GaAl4As2Sb3(100) (No. 119), 4.2 Å film by DFT-PBEsol → ionization potential 4.99 eV
LaAuGaAl2, film with its surfaces parallel to the (100) planes, about 9 Å thick ({100} on the underlying tetragonal axes), with Zn for the outermost Al by DFT (r2SCAN) → density of states within about 0.2 eV of the Fermi level 0.620 states/eV per atom
W3Ge (No. 223), neutral C interstitial, 32-atom cell, W-rich by PET-OMat-S (machine-learned potential) → formation energy 3.36 eV
SrHfSb2 (No. 166) by PET-OMat-S (machine-learned potential) → lowest optical phonon at the zone centre (negative if imaginary) 82.50 cm⁻¹
Sc2S3 (Fddd), (001) surface, 21.8 Å film by DFT-PBEsol → ionization potential 5.42 eV
Ir2Rh7 (No. 162), Ni-for-Ir substitution, 1 in 6 by PET-OMat-S (machine-learned potential) → substitution energy 0.30 eV
Ti5MoN6 (No. 139) by vdW-DF-C09 → density of states within about 0.4 eV of the Fermi level 0.782 states/eV per atom
Al5As4Sb (No. 8), neutral missing Al atom (site 5 of 5), 50-atom cell by HSE12 → largest spin moment on one atom 0.433 μB
Ta2GaC MAX phase (P63/mmc), Sc substituting for Ta, 1 in 16 by r2SCAN+rVV10 → density of states within about 0.4 eV of the Fermi level 0.320 states/eV per atom
MgCd3S2Se2(11-20) (No. 160), 8.4 Å film by DFT (r2SCAN) → surface energy 0.42 J/m²
KRbCdSiS4 (No. 23) by hybrid DFT (HSE06) → volume 25.7 Å³ per atom
VNb2TaO8(010) (No. 44), 3.4 Å film by hybrid DFT (HSE06) (remark: not the ground state) → largest spin moment on one atom 2.238 μB
Ba2MgBi2(110) (No. 36), 9.6 Å film by DFT-PBEsol → surface energy 0.67 J/m²
TeAsCl, O-for-Cl substitution in a sheet, 1 in 12 by DFT-PBEsol → lattice constant a 3.837 Å, height between the outermost atoms 3.408 Å, mean distance from the doped site to its 3 nearest neighbours 2.209 Å, change in area per atom -1.004 %
PtNi2Cu5(100) (No. 139), 9.0 Å film by EAM (force field) → surface energy 1.88 J/m²
Pd9Cu2Bi (P4/mmm), Ni substituting for Pd (site 2 of 4), 1 in 18 by DFT (r2SCAN) → density of states within about 0.4 eV of the Fermi level 0.710 states/eV per atom, spin polarisation near the Fermi level -9.74 %, net spin moment of the cell 2.543 μB, largest spin moment on one atom 1.174 μB
Y4Rh3Pd (No. 123), neutral missing Rh atom (site 2 of 3), 32-atom cell, from the pure elements by DFT-PBEsol → formation energy 1.73 eV
ilmenite-type MgGeO3 by hybrid DFT (HSE06) → volume 9.7 Å³ per atom [measured: volume 9.67 Å³/atom (diffraction)]
Sc10FeRu (No. 2) by r2SCAN+rVV10 → density of states within about 0.4 eV of the Fermi level 1.059 states/eV per atom, energy of mixing from Sc5Fe and Sc5Ru in the C2/m structure 2.243 meV/atom
Ta2NbMo5(100) (No. 139), 4.5 Å film by DFT (r2SCAN) → work function 4.50 eV
LuCoO3 perovskite (Pnma), (100) surface, 8.1 Å film by DFT-PBEsol → work function 4.90 eV
Sr2Bi2O2Te3(010) (No. 12), 6.4 Å film by hybrid DFT (HSE06) (remark: doubtful: it includes the strain energy of another functional's geometry) → surface energy 0.65 J/m²
Pd6CuAs (I4/mmm), (100) surface, 10.1 Å film by DFT-PBEsol → density of states within about 0.2 eV of the Fermi level 0.751 states/eV per atom
Hf3Pt2NiAl3 (P-62m), (10-10) surface, 12.2 Å film by hybrid DFT (HSE06) → work function 4.13 eV